How well do first-principles methods describe K2C3O3N3H (Cmcm)?

Volume: calculated: DFT-r2SCAN 12.37 Å³/atom | experiment: 12.28 Å³/atom (150 K, diffraction); 12.45 Å³/atom (293 K, diffraction)
Band gap: calculated: DFT-r2SCAN 4.94 eV; DFT-HSE06 5.89 eV | experiment: 4.94 eV (optical gap, UV absorption cut-off edge)